DFT results

ordered MoS1.5Se0.5 (space group P3m1) by HSE06@PBE -> calculated band gap 1.2 eV; vs lab value: MoS1.5Se0.5 (alloy, P63/mmc): optical gap 1.79 eV (1 layer, photoluminescence)